Calculated properties

* HfRuP (#129): DFT (r2SCAN) volume 15.4 Å³ per atom
* YZn3 (#62): DFT (r2SCAN) volume 18.1 Å³ per atom; vs experiment: volume = 18.62 Å³/atom (diffraction)